DFT results

Crystal; Symmetry; System; Functional; Remark; Result; experimental value
NiCo6Ge; P-6m2, No. 187; -; DFT (PBEsol); -; "average DOS within approximately ±0.2 eV of the Fermi level 1.171 states/eV per atom; spin polarization around the Fermi energy -68.48 %; highest spin magnetic moment among all atomic sites 1.437 Bohr magnetons; E_MAE (easy axis > 0) 0.009 meV per atom; magnetocrystalline anisotropy energy density (positive for an easy axis) 0.128 MJ/m³; orbital magnetic moment of the most magnetic element 0.068 Bohr magnetons"; -
Zr4InBi; Cmmm; -; revTPSS; -; average DOS within approximately ±0.2 eV of the Fermi level 0.767 states/eV per atom; -
Hf4Mn; Ibam; +1% biaxial strain in the (001) plane; DFT (PBEsol); -; volume 20 A^3/atom; -
Cs2RuCl5Br; I4mm, No. 107; -; hybrid DFT (HSE06); doubtful: the run may have ended in a false, metastable or unconverged electronic or spin state; calculated bandgap energy 0.0 eV; -
CHF3; P63; at 3 GPa; DFT (LDA); -; effective mass of electrons 3.60 m₀; -
Ag2Cu4Ir; Imm2; -; DFT (r2SCAN); -; E_f 0.2 eV per atom; -
Fe2Ni3Ge; P-3m1; -; DFT (LDA); -; E_f -0.1 eV per atom; -
Cu3Au-type Pd3Sn; -; -1.5% (111) biaxial strain; DFT (r2SCAN); -; "lattice parameter a 3.986 Å; mass density 11.49 g/cc; average nearest-neighbor distance 2.791 Å; shortest Sn nearest-neighbour distance 2.791 Å; longest Sn–neighbour distance in the first coordination sphere 2.845 Å; strain perpendicular to the (111) plane 1.329 %"; unstrained Pd3Sn (ordered Cu3Au type, Pm-3m): a = 3.978 Å
YNiPb2; Cmcm, No. 63; -; MACE-MPA-0 (machine-learned potential); -; frequency of the lowest Γ-point optical mode (negative values denote imaginary frequencies) -37.16 1/cm; -
ScPt3Ge; P4mm, No. 99; -; DFT (PBEsol); -; "lattice parameter a 3.898 Å; lattice constant c 5.873 Å; mass density 13.08 g/cc; average nearest-neighbor distance 2.488 Å"; -
KInCl3; R3, No. 146; -; WC; -; volume 31 A^3/atom; -
FePd8Cu2; C2/m, No. 12; -; HISS; -; calculated bandgap energy 0.0 eV; -
wurtzite ZnTe; P63mc; -2.4% biaxial strain in the (10-10) plane; CHGNet 0.3.0 (machine-learned potential); -; "strain energy per atom 4.160 meV per atom; average in-plane stress (tensile positive) -0.862 GPa"; -
ordered Cd0.5Zn0.5S0.5Se0.5; P6_3mc, No. 186; -; BEEF-vdW; -; E_f -0.7 eV per atom; -
Ta2Pt; I4/mcm, No. 140; -; hybrid DFT (HSE06); doubtful: it includes the strain energy of another functional's geometry; E_f -0.5 eV per atom; -
β-O; R-3m; +2% biaxial strain in the (0001) plane, other dimensions held; DFT (r2SCAN); -; calculated bandgap energy 2.6 eV; -
TaPtNi2Al4; R3m, No. 160; -; hybrid DFT (HSE06); -; volume 14 A^3/atom; -
Ag2MoBr6; R-3, No. 148; under uniaxial strain of +1% in the [11-20] direction; HSEsol; -; highest spin magnetic moment among all atomic sites 1.845 Bohr magnetons; -
GdCuSi; P6_3/mmc, No. 194; -3% (10-10) biaxial strain; DFT (r2SCAN); -; "average DOS within approximately ±0.2 eV of the Fermi level 0.291 states/eV per atom; spin polarization around the Fermi energy 57.91 %; highest spin magnetic moment among all atomic sites 6.823 Bohr magnetons"; -
Ir2Pd2CoNi3Si4; Fmm2, No. 42; applied [010]–[100] shear of +2.25%; DFT (r2SCAN); -; "average DOS within approximately ±0.4 eV of the Fermi level 0.485 states/eV per atom; strain energy per atom 2.118 meV per atom; shear stress τ 2.458 GPa"; -
CoNi3; P-6m2, No. 187; (0001) plane strained biaxially by +1.5%, remaining dimensions unchanged; hybrid DFT (HSE06); -; total magnetic moment per atom 1.1 μB per atom; unstrained CoNi3 (alloy, Fm-3m): saturation moment per atom = 0.9625 μB (magnetic induction)
Ca3Bi3As2PS3; Cm, No. 8; -; PET-MAD-S 1.6 (machine-learned potential); -; "polycrystalline shear modulus in the Voigt-Reuss-Hill approximation 30.04 GPa; polycrystalline Young's modulus (Hill) 74.91 GPa; VRH Poisson's ratio 0.247; longitudinal acoustic velocity (polycrystalline average) 4.030 km/s; polycrystalline shear wave velocity 2.337 km/s; θ_D from elastic constants 261.4 K"; -
Hf3Ta2WN6; P3m1; -3% uniaxial strain along [11-20]; DFT (PBEsol); -; calculated bandgap energy 0.0 eV; -
Ca2CoO3; C2/m, No. 12; -; PET-OMat-S (machine-learned potential); not the ground state; compression modulus 117 GPa; -